* SbB2P3 (P3m1), same cell size and shape as GaB2P3: DFT (PBEsol) DOS within ~0.2 eV of E_F 0.340 states/eV per atom
* K3Sr (Pm-3m): optB88-vdW bulk modulus B 4 GPa
* Pb6SeTe5 (C2/m): PET-OMAD-S (machine-learned potential) (remark: without LO-TO splitting) top zone-centre optical mode 116 cm^-1
* wurtzite beryllium sulfide: rSCAN (remark: doubtful: it includes the strain energy of another functional's geometry) E_f -1.25 eV atom⁻¹; vs measured: BeS (F-43m): formation enthalpy = -233 kJ/mol (298 K, thermochemical tables)
* SrAuMnAs2 (I-4m2): DFT (PBEsol) V/N 21.0 Å³/atom
* In2Ga3As2Sb3 (Cm): PET-OMat-S (machine-learned potential) V/N 29.8 Å³/atom
* Co3PbN (Pm-3m): PET-OMat-S (machine-learned potential) speed of sound (longitudinal, polycrystalline) 4.629 km s⁻¹, polycrystalline shear wave velocity 2.453 km s⁻¹, Debye temperature from elastic constants 354.7 K
* ScBi2SbS6 (R3m): DFT (LDA) V/N 22.9 Å³/atom
* Y3BiO4Se2 (Amm2), biaxially strained by +1% in the (010) plane: DFT (r2SCAN) (remark: doubtful: the k-points may have missed a band edge, or a crossing of bands) computed electronic band gap 2.12 eV
* CdPbSn (Fmmm): DFT (r2SCAN) ρ 8.831 g cm⁻³, average distance from each atom to its closest neighbor 3.115 Å, lattice parameter along the a axis 5.861 Å, b-axis length 10.35 Å, length of lattice vector c 10.87 Å, mean bond length between the Cd site and its 10 nearest neighbours 3.151 Å
* LiCo7O8 (R-3m): PW91 net magnetization 0.19 μB per atom
* MoReSe4 (P-6m2), P = 4.5 GPa: rev-vdW-DF2 volume change -7.644 %
* Pr2FeGe5Si (C2/m): DFT (PBE) lattice parameter along the a axis 8.135 Å, b-axis length 8.355 Å, length of lattice vector c 11.02 Å, β (conventional cell) 100.8 degrees
* GeBi2Se2Te2 (Imm2): DFT (PBEsol) E_f -0.13 eV atom⁻¹
* CuZn2GaS4 (I-42m), +2% uniaxial strain along [001]: DFT (PBEsol) (remark: doubtful) relative permittivity ε_r (electronic contribution, averaged over directions) 7.300, directionally averaged long-wavelength refractive index 2.702
* beta-quartz GeO2 (P6222): DFT (r2SCAN) computed smallest valence-to-conduction band gap at the same k-point 4.104 eV; vs measured: GeO2 (rutile, P42/mnm): band gap = 4.68 eV (10 K, optical absorption)
* Ag2ZnSiH8 (P3m1): PBE+D3(BJ) V/N 13.4 Å³/atom
* B1 indium arsenide: DFT (PBE) bulk modulus B 62 GPa; vs measured: bulk modulus = 40.6 GPa (6-coordinate, high-pressure phase)
* AlGaNP (Pm), +2.25% shear, axes [001] and [100]: DFT (PBE) computed electronic band gap 0.00 eV
* ferrous chloride (P4_2/mnm), biaxially strained by -2.4% in the (001) plane: DFT (PBEsol) (remark: not the ground state) computed electronic band gap 0.00 eV
* galena (PbS) (Fm-3m): optB88-vdW V/N 27.6 Å³/atom; vs measured: volume = 26.06 Å³/atom (250 K, diffraction)
* Hg5STe4 (R3m): DFT (r2SCAN) E_f -0.17 eV atom⁻¹
* rutile-type zirconia: DFT (PBE) E_f -3.41 eV atom⁻¹; vs measured: ZrO2 (phase not stated): formation enthalpy = -1100.6 kJ/mol (298 K)
* L21 NbFe2Al: LAK E_f -0.04 eV atom⁻¹